Q: What does Stillinger-Weber (force field) give for Hg₃Zn₅S₆Se₂ (P3m1) (ε_biax = +0.8% in the (0001) plane)?
A: The volume is 22.5 Å³/atom.

Task: estimate the hybrid DFT (HSE06) result for Sr3V2O8 (R-3m) (+1.5% biaxial strain in the (0001) plane).
Answer: volume 14.5 Å³/atom
Experimentally, unstrained Sr3V2O8 (R-3m) has a volume of 14.10 Å³/atom (diffraction).

Task: estimate the vdW-DF-cx result for PdIn (Pm3̄m) (ε_biax = +3% in the (111) plane).
Answer: volume 18.1 Å³/atom

Q: What does DSH give for YHfNO2 (I212121) (at 20 GPa)?
A: The calculated smallest direct gap is 4.801 eV.

Task: estimate the DFT (PBEsol) result for Zn₂TaN₃ (C2/m).
Answer: lowest optical phonon at the zone centre (negative if imaginary) -69.76 cm⁻¹

Task: estimate the hybrid DFT (HSE06) result for Mg₂YSbO₆ (R3) (constrained to the Mg₂YBiO₆ lattice) (remark: doubtful).
Answer: hole mass (harmonic mean over directions) 3.323 m_e

Q: What does DFT (PBEsol) give for YAuSnS3 (Cmcm)?
A: The mean electron effective mass is 0.34 m_e.

Q: What does DFT (r2SCAN) give for PtPdSi (F4̄3m)?
A: The volume is 15.4 Å³/atom.